Computed values

formula; symmetry; case; method; remark; mean atomic volume [Å^3/atom]; expt.
Mg2SeS; P4/nmm, #129; 4/4 SL; DFT-PBE; -; 20; -
ZrVRe; Imma, #74; -; PET-OMAD-S (machine-learned potential); -; 17; -
LuSc; P-6m2; -; DFT-PBEsol; doubtful; 26; -
IrPtCo2Si4; Pm, #6; 2/2 SL; DFT-PBE; -; 13; -
chalcopyrite AgInSe2; I-42d; -; r2SCAN+D3(BJ); -; 28; volume = 27.00 Å³/atom (diffraction)
ZrTi2VSi2Ge2; Pmm2, #25; 1/1 SL; PET-OMAD-S (machine-learned potential); -; 15; -
HfZr; P-6m2, #187; 1/1 SL; PET-OMAD-S (machine-learned potential); -; 22; -
ThNBr; P4/nmm, #129; -; optB88-vdW; -; 22; -
Li2SrTaNbO7; P4/mmm, #123; 2/2 SL; DFT-PBE; -; 12; -
Ni2MnFe; P-6m2, #187; 2/2 SL; MEAM (force field); -; 12; -
LiGaSeS; P2/m, #10; 1/1 SL; PET-OMAD-S+D3(BJ) (machine-learned potential); -; 17; -
In2GaAs2Sb; P3m1, #156; -; PET-OMat-S (machine-learned potential); -; 30; -
AlGaN2; P3m1, #156; 2/2 SL; DFT-PBEsol; -; 11; -
orthorhombic PdSi; -; -; DFT-PBEsol; -; 15; volume = 14.51 Å³/atom (diffraction)
InGaAl2P4; Pm, #6; 1/1 SL; CHGNet 0.3.0 (machine-learned potential); -; 22; -
cubic SrF2; Fm-3m, #225; -; PET-MAD-S 1.6+D3(BJ) (machine-learned potential); -; 16; volume = 16.26 Å³/atom (diffraction)